HfZr3Se8 in I-42m
functional: HSE06@PBE
calculated minimum vertical band gap: 1.508 eV

ZrSSe, 2D sheet
functional: LAK
calculated minimum vertical band gap: 1.764 eV

zinc-blende Si0.5Sn0.5
functional: GW (G₀W₀@PBE)
calculated minimum vertical band gap: 1.176 eV

ordered MgS0.5Se0.5 in Cm
functional: HSE06@PBE
calculated minimum vertical band gap: 3.822 eV

HfSiO4 in I41md
functional: HSE06@PBE
calculated minimum vertical band gap: 5.094 eV

gamma-Si3N4 in Fd-3m, -0.75% biaxial strain in the (001) plane
functional: r2SCAN+D3(BJ)
calculated minimum vertical band gap: 4.042 eV
experiment: unstrained Si3N4 (Fd-3m): band gap 4.85 eV (powder, soft X-ray emission and absorption)

Cs2Al2SO3 in R-3m
functional: HSE
calculated minimum vertical band gap: 4.819 eV

Ge3Si7 in R3m, +1.6% biaxial strain in the (010) plane
functional: HSEsol
calculated minimum vertical band gap: 1.494 eV